Computed values

* S2SeSn4Te (Pm), on the lattice of Ge4S2SeTe: r2SCAN+rVV10 density of states within about 0.2 eV of the Fermi energy 0.078 states/eV per atom
* As2GaO8Sc (P-4): DFT (PBEsol) ρ_calc 2.963 g cm⁻³, cell length a 5.289 Å, unit-cell edge length c 7.862 Å
* AgAsCa (P-62m), -0.8% biaxial strain in the (0001) plane: PBE+D3(BJ) volume 21 A^3/atom; vs experiment: unstrained AgAsCa (P-62m): volume = 21.32 Å³/atom (diffraction)
* Al2B6Ru (R-3m), R-3m order with 42% unlike pairs: DFT (PBE) ρ_calc 4.749 g cm⁻³, mean nearest-neighbour (NN) spacing 1.935 Å, cell length a 5.190 Å, unit-cell edge length c 19.77 Å